Computed values

Compound & Symmetry & Case & Functional & Remark & Result & expt. \\
\hline
Rb2MgS3 & P-1, No. 2 & - & HSE06 & - & theoretical energy gap 3.33 eV & - \\
KMgTeCl & P2_1/c, No. 14 & - & HSE06 & - & theoretical min. direct gap 3.74 eV; theoretical SOC-corrected band gap 3.52 eV & - \\
Tl2CdO2 & R-3m, No. 166 & - & HSE06 & - & theoretical min. direct gap 2.20 eV & - \\
Ca3MnN3 & P6_3/m, No. 176 & - & r2SCAN & - & ρ_calc 3.25 g/cc; formation energy with respect to competing phases 24 meV per atom; cohesive energy Ec 4.43 eV atom⁻¹ & - \\
TaN & P-6m2 & - & r2SCAN & - & E_f -1.33 eV atom⁻¹ & TaN (phase not stated): formation enthalpy -252.3 kJ/mol (298 K) \\
BaPt3Al2 & P6/mmm, No. 191 & neutral V_Pt & r2SCAN with the RPA's correction & - & Pt vacancy formation energy with RPA correction 2.38 eV & - \\
NaCl-type yttrium phosphide & - & - & r2SCAN & - & magnetic moment 0.00 μ_B/atom & - \\
LiTaTeO6 & P-31c & - & r2SCAN & - & magnetic moment 0.00 μ_B/atom & - \\
SmNiSn(101) & Pnma, No. 62 & - & RPBE & - & DFT (RPBE) adsorption energy for C* 2.32 eV & - \\
NiPdF8(111) & C2, No. 5 & spin-paired calculation & r2SCAN+rVV10 & may be polar & γ_surf 0.91 J m-2 & - \\
Y2Ge3Cl & Cmcm, No. 63 & - & r2SCAN+rVV10 & - & mean atomic volume 21.1 Å^3/atom & - \\
Mn2Co2Ni2SnGe & P-4m2, No. 115 & - & r2SCAN & - & K0 162 GPa & - \\
Nb6HgBi & Cmcm & - & r2SCAN & - & magnetic moment 0.00 μ_B/atom & - \\
ZrOSe & P4/nmm, No. 129 & - & r2SCAN+rVV10 & - & theoretical min. direct gap 1.53 eV & - \\
Mg30Pt17Zn2 & P-4m2, No. 115 & - & r2SCAN & - & mean atomic volume 17.5 Å^3/atom & - \\
monoclinic Ga2S3 & Cc & - & HSE06 & - & theoretical energy gap 2.94 eV & band gap 3.05 eV (monoclinic, single crystal, 300 K, thermoreflectance) \\